Calculated properties

Within GGA-PBEsol, Pt3Mg (space group #65) is found to have a density of states within about 0.2 eV of the Fermi level of 0.695 states/eV per atom, a mean Fermi velocity of 5.312 10⁵ m/s, a shear modulus (Hill average) of 87.61 GPa, a Young's modulus (Hill average) of 231.4 GPa, a Drude plasma energy (mean over directions) of 7.161 eV and a resistivity times mean free path, ρλ (mean over directions) of 6.456 10⁻¹⁶ Ω m².
B2 NiAl (+2% [110] uniaxial strain) was studied in HSE, where its density of states within about 0.2 eV of the Fermi level equals 0.305 states/eV per atom, its mean Fermi velocity equals 9.476 10⁵ m/s, its energy relative to the unstrained cell equals 2.442 meV/atom and its uniaxial stress, positive in tension equals 2.728 GPa.
Ba3Si5 (space group #189) was studied in mBEEF, where its density of states within about 0.2 eV of the Fermi level equals 0.289 states/eV per atom.
Within HSE, FeB (space group #63) ((001) plane strained biaxially by -1.2%) is found to have a density of states within about 0.2 eV of the Fermi level of 0.293 states/eV per atom, a spin polarisation near the Fermi level of -19.09 % and a largest spin moment on one atom of 2.764 μB. Experiment gives unstrained FeB (Pnma) an ordered moment of 1.1 μB (for Fe, 4 K, magnetisation).
Within MS-B86bl, Co3Si (space group #194) (-2.4% [0001] uniaxial strain) is found to have a density of states within about 0.2 eV of the Fermi level of 0.809 states/eV per atom, an energy relative to the unstrained cell of 9.055 meV/atom and a uniaxial stress, positive in tension of -11.98 GPa.
Within r²SCAN, ZnCo3Ge2 (space group P6/mmm) is found to have a density of states within about 0.2 eV of the Fermi level of 0.546 states/eV per atom, a spin polarisation near the Fermi level of -36.66 % and a largest spin moment on one atom of 0.806 μB.
Within HSE, Hf2Mn3Ga (space group R-3m) (+1% biaxial strain in the (0001) plane) is found to have a density of states within about 0.2 eV of the Fermi level of 0.474 states/eV per atom, an energy relative to the unstrained cell of 3.554 meV/atom and a mean in-plane stress, positive in tension of 3.932 GPa.
Mo2Si3C5 (space group #160) was studied in HSE12, where its density of states within about 0.2 eV of the Fermi level equals 0.257 states/eV per atom.
Cs2KPdCl5F (space group #8) was studied in HSE (remark: doubtful: the average over energy may be far from the value at the Fermi level itself, and can even change the other way), where its density of states within about 0.2 eV of the Fermi level equals 0.504 states/eV per atom.
Within HSE, RhRu (space group #221) (cell parameters taken from RhAl) is found to have a density of states within about 0.2 eV of the Fermi level of 1.423 states/eV per atom and a mean Fermi velocity of 4.177 10⁵ m/s.
Within MS-PBEl, LaNiAs (space group #109) (cell parameters taken from LaPtAs) is found to have a density of states within about 0.2 eV of the Fermi level of 0.544 states/eV per atom.
Within r²SCAN, Au2AgSn3In2 (space group C222) (on the lattice of Au2Ni3AgIn2) is found to have a density of states within about 0.2 eV of the Fermi level of 0.319 states/eV per atom.
CaPdRhP2 (space group #119) was studied in DFT-LDA, where its density of states within about 0.2 eV of the Fermi level equals 0.496 states/eV per atom.
Ti2Co2Cu (space group #71) was studied in GGA-PBEsol, where its density of states within about 0.2 eV of the Fermi level equals 1.042 states/eV per atom, its shear modulus (Hill average) equals 43.60 GPa, its Young's modulus (Hill average) equals 121.0 GPa, its Poisson's ratio (Hill average) equals 0.388, its longitudinal speed of sound in a polycrystal equals 5.777 km/s and its transverse speed of sound in a polycrystal equals 2.471 km/s.
Within HISS, C54 TiSi2 (space group Fddd) (+1% biaxial strain in the (010) plane) is found to have a density of states within about 0.2 eV of the Fermi level of 0.273 states/eV per atom.
In (space group #194) (initial space group P63/mmc) was studied in GAM (remark: doubtful: the k-mesh, or the interpolation on it, may be too coarse), where its density of states within about 0.2 eV of the Fermi level equals 0.496 states/eV per atom.
MgNi3S4 (space group #215) (cell parameters taken from MnNi3S4) was studied in r2SCAN+rVV10, where its density of states within about 0.2 eV of the Fermi level equals 0.762 states/eV per atom.
Within HSE, BaCu2Ni (space group #160) (cell parameters taken from BaIr2Ni) is found to have a density of states within about 0.2 eV of the Fermi level of 0.411 states/eV per atom and a mean Fermi velocity of 6.194 10⁵ m/s.
PtAl6Ge2 (space group #189) was studied in HSE, where its density of states within about 0.2 eV of the Fermi level equals 0.225 states/eV per atom.
Within N12-SX, L11 PtCu (space group #166) is found to have a density of states within about 0.2 eV of the Fermi level of 0.266 states/eV per atom and a mean Fermi velocity of 11.53 10⁵ m/s.
BaSrZn2SiSn (space group #156) was studied in vdW-DF2, where its density of states within about 0.2 eV of the Fermi level equals 0.251 states/eV per atom.
IrPdCuGa (space group #216) ((001) plane strained biaxially by +2%) was studied in HSEsol+SOC, where its density of states within about 0.2 eV of the Fermi level equals 0.240 states/eV per atom, its mean Fermi velocity equals 7.579 10⁵ m/s, its energy relative to the unstrained cell equals 7.438 meV/atom and its mean in-plane stress, positive in tension equals 4.637 GPa.
MgZrZn (space group #129) was studied in DFT-LDA, where its density of states within about 0.2 eV of the Fermi level equals 0.586 states/eV per atom.
Within optB88-vdW, GeSi7C2 (space group #160) is found to have a density of states within about 0.2 eV of the Fermi level of 0.093 states/eV per atom.
HfSnS2Te2 (space group #156) was studied in DFT-LDA, where its density of states within about 0.2 eV of the Fermi level equals 0.247 states/eV per atom.
Within optB88-vdW, TiAg3 (space group P63/mmc) (-2% biaxial strain in the (0001) plane) is found to have a density of states within about 0.2 eV of the Fermi level of 1.056 states/eV per atom, a spin polarisation near the Fermi level of 28.76 % and a largest spin moment on one atom of 0.749 μB.
LaPt2Ga (space group R-3m) was studied in GGA-PBEsol, where its density of states within about 0.2 eV of the Fermi level equals 0.498 states/eV per atom, its mean Fermi velocity equals 5.772 10⁵ m/s, its shear modulus (Hill average) equals 36.53 GPa, its Young's modulus (Hill average) equals 98.89 GPa, its elastic constant C11 equals 188.2 GPa and its elastic constant C12 equals 95.14 GPa.
Within DFT-LDA, CaZnGe2 (space group R-3m) is found to have a density of states within about 0.2 eV of the Fermi level of 0.521 states/eV per atom.
Within OFR2, ZrCu2Ga2 (space group I4/mmm) is found to have a density of states within about 0.2 eV of the Fermi level of 0.413 states/eV per atom.
Within WC, CoCN2 (space group #194) is found to have a density of states within about 0.2 eV of the Fermi level of 0.377 states/eV per atom.
Within WC, SrIr2As2 (space group #139) (cell parameters taken from SrNi2As2) is found to have a density of states within about 0.2 eV of the Fermi level of 0.527 states/eV per atom.
PdZr2 (space group #140) was studied in DFT-LDA, where its density of states within about 0.2 eV of the Fermi level equals 1.223 states/eV per atom.